First-principles data

Zr2Cr2CN3 (Imm2), spins ferromagnetic / GGA-PBEsol / formation enthalpy: -0.87 eV/atom
Ta2Pb (I4/mmm) / PET-OMat-S (machine-learned potential) / formation enthalpy: 0.35 eV/atom
FeRh2Ga (P4/mmm) / r2SCAN+rVV10 / formation enthalpy: -0.51 eV/atom
Ag3Sn4 (R-3m) / PET-OMAD-S (machine-learned potential) / formation enthalpy: 0.06 eV/atom
CsKSnF6 (P312) / GGA-PBEsol / formation enthalpy: -2.76 eV/atom
MgCdZn4Te6 (Cm) / MACE-MPA-0 (machine-learned potential) / formation enthalpy: -0.56 eV/atom
ZrS (P63/mmc) / r²SCAN / formation enthalpy: -1.79 eV/atom
MoTeSe (Pmn21) / LDA / formation enthalpy: -0.25 eV/atom
Hf2MoAs6 (C222) / mBEEF / formation enthalpy: -0.36 eV/atom
Ni4Al5 (P-1) / LDA (remark: doubtful: it includes the strain energy of another functional's geometry) / formation enthalpy: -0.56 eV/atom
CaPt2GaSi (P4/nmm) / WC / formation enthalpy: -0.94 eV/atom
RhAgCu5Al (Pmm2) / SevenNet-l3i5 (machine-learned potential) / formation enthalpy: -0.04 eV/atom
Ru3Pt5 (Cmmm) / r²SCAN / formation enthalpy: 0.06 eV/atom
ScZrTaO6 (P-31c) / SevenNet-0 (machine-learned potential) / formation enthalpy: -3.19 eV/atom
YTaO4 (P21) / SevenNet-l3i5 (machine-learned potential) / formation enthalpy: -3.17 eV/atom; vs observed: YTaO4 (M' monoclinic, P2/c): formation enthalpy -2067 kJ/mol (powder, 298 K, oxide melt solution calorimetry with literature oxide enthalpies)
HfZr7C4O (R3m) / MACE-MPA-0 (machine-learned potential) / formation enthalpy: -1.02 eV/atom